First-principles data

Compound & Symmetry & System & Functional & Result & measured \\
\hline
AuAlS$_{2}$ & C2/c & +0.75% biaxial strain in the (001) plane & evGW0@PBEsol & computed smallest direct gap 1.885 eV & - \\
Ba4P2ClBr & P2/m & - & r²SCAN & computed smallest direct gap 1.462 eV & - \\
Ca$_{2}$Li$_{2}$SeTeF$_{2}$ & P4mm & - & LDA & computed smallest direct gap 2.273 eV & - \\
RbInS$_{2}$ & R$\bar{3}$m & - & mTASK & computed smallest direct gap 3.627 eV & - \\
CdSiF$_{6}$ & Fm$\bar{3}$m & at 16 GPa & HISS & computed smallest direct gap 9.886 eV & - \\
Sb$_{2}$Se$_{2}$Te & R$\bar{3}$m & -1% uniaxial strain along [11-20] & HSE06+D3(BJ) & computed smallest direct gap 0.532 eV; E$_{strain}$ 0.622 meV atom⁻¹; tension-positive uniaxial stress -0.714 GPa & - \\
GaSiO$_{3}$ & P$\bar{3}$1m & +1.5% shear strain between [0001] and [11-20] & HSE & computed smallest direct gap 5.439 eV & - \\
Ba$_{2}$BiNbO$_{6}$ & R$\bar{3}$ & +2% biaxial strain in the (0001) plane & r2SCAN+D3(BJ)-ATM & computed smallest direct gap 2.441 eV & Ba2BiNbO6 (double perovskite, R-3): smallest direct gap = 3.24 eV (film, UV-vis transmission and reflection) \\
Ag$_{2}$InBiCl$_{6}$ & R3 & on the lattice of Na2InBiCl6 & LDA & computed smallest direct gap 2.407 eV & - \\
4H-SnS2 & P63mc & +2% biaxial strain in the (0001) plane & HSE06+D3(BJ) & computed smallest direct gap 2.375 eV & unstrained SnS2 (CdI2 type, P-3m1): smallest direct gap = 2.88 eV (single crystal, forbidden direct transitions, optical absorption) \\
Sr2SnS3Se & Ama2 & - & HSE & computed smallest direct gap 3.376 eV & - \\
Mg$_{2}$Hg$_{2}$S$_{3}$Se & R3m & - & r²SCAN & computed smallest direct gap 0.640 eV & - \\
NaBiSe$_{2}$ & R$\bar{3}$m & - & HSE & computed smallest direct gap 1.891 eV & - \\
Ca$_{2}$MgSe$_{3}$ & Cc & - & GGA-PBEsol & computed smallest direct gap 2.929 eV & - \\
ZnP$_{2}$ & I4$_{1}$22 & on the lattice of CdP2 & GW (G₀W₀@PBEsol) & computed smallest direct gap 1.719 eV & unstrained ZnP2 (P43212): smallest direct gap = 2.46 eV (at an unstated temperature) \\
AlBN$_{2}$ & Pm & +0.75% biaxial strain in the (100) plane & HSEsol & computed smallest direct gap 4.457 eV & - \\
RbBaF3 & R3c & - & HSE & computed smallest direct gap 7.573 eV & - \\
MgZn$_{4}$S$_{3}$Te$_{2}$ & Imm2 & on the lattice of CdZn4S3Te2 & DD-r2SCANH & computed smallest direct gap 2.485 eV & - \\
ZnO & F-43m & -2.4% uniaxial strain along [001] & QSGW & computed smallest direct gap 3.791 eV & unstrained ZnO (zinc blende, F-43m): band gap = 3.27 eV \\
MgAg$_{2}$GeSe$_{4}$ & I$\bar{4}$ & +0.8% uniaxial strain along [100] & B1WC & computed smallest direct gap 1.513 eV; E$_{strain}$ 0.126 meV atom⁻¹; tension-positive uniaxial stress 0.223 GPa & - \\
zinc-blende BP & F-43m & -1% uniaxial strain along [110] & GLLB-SC & computed smallest direct gap 3.900 eV & BP (F-43m): smallest direct gap = 4.25 eV (film, photo- and electroreflectance) \\
MgS & P4$_{2}$/mnm & - & HISS & computed smallest direct gap 5.027 eV & - \\
SrIn2O4 & Pnma & -3% biaxial strain in the (010) plane & M05 & computed smallest direct gap 4.605 eV & unstrained SrIn2O4 (orthorhombic, Pnma): band gap = 3.8 eV (powder, UV-vis diffuse reflectance) \\
Rb2KTlI4 & P2/m & - & r2SCAN+rVV10+SOC & computed smallest direct gap 3.470 eV & - \\